Simulation summary

WC gives CaCdSe₈Y₄ [F-43m] (remark: doubtful: it includes the strain energy of another functional's geometry) an E_mix (ref. Y₂CaSe₄ and Y₂CdSe₄, both Fd-3m) of 2.269 meV/atom.
DFT-PBEsol predicts that Al₄Ni₃ (001) [C2/m] (9.1 Å slab) has a vacuum work function of 4.51 eV.
When ZnTe (F-43m) is measured, the shear modulus is 23.5 GPa, the Young's modulus is 64 GPa (zincblende, isotropic polycrystal average), the C11 is 72.2 GPa (cubic), the C12 is 40.78 GPa (cubic, single crystal, 298 K, constant E), the C44 is 31.3 GPa (298 K) and the Poisson's ratio is 0.3 (isotropic average of measured elastic constants). PET-OMat-S (machine-learned potential) predicts that ZnTe (zinc telluride) has a G_VRH of 18.91 GPa, a Young's modulus (Voigt–Reuss–Hill average) of 49.17 GPa, a c11 of 56.17 GPa, a c12 of 33.42 GPa, a c44 of 26.59 GPa and an isotropic Poisson ratio (VRH) of 0.300.
DFT-r2SCAN gives C49 zirconium disilicide a N(E) within ~0.2 eV of EF of 0.215 states/eV per atom.
DFT-PBEsol gives substitutional copper on the nickel site (CuNi) in CoNiSi₄ [R-3m] (substituted fraction x = 1/4) a N(E) within ~0.4 eV of EF of 0.198 states/eV per atom.
DFT-r2SCAN gives Ge₂NiPd₂Ru [P-4m2] (remark: doubtful: it includes the strain energy of another functional's geometry) a formation energy of -0.29 eV atom⁻¹.
MACE-MPA-0+D3(BJ) (machine-learned potential) predicts that BiI₆Sb [P312] has a formation energy of -0.77 eV atom⁻¹.
CHGNet 0.3.0+D3(BJ) (machine-learned potential) gives 4H-tin(IV) sulfide [P6₃mc] a cell volume per atom of 22.5 Å³ per atom.
SevenNet-0 (machine-learned potential) predicts that substitutional gallium on the silicon site (GaSi) in Ca₂Mg₃Si [R-3m] (substituted fraction x = 1/4) has a substitutional energy of -0.21 eV.
DFT-PBEsol gives TaNbC2 [P-6m2] a ΘD (elastic) of 507.9 K.
Measurements on LaIn3 (Pm-3m) find a = 4.732 Å. DFT-PBE predicts that LaIn3 [Pm-3m] has a unit cell dimension a of 4.796 angstrom.
DFT-r2SCAN gives a two-dimensional (2D) nanosheet of In₄SSeTe₂ (remark: doubtful) an IP of 5.42 eV.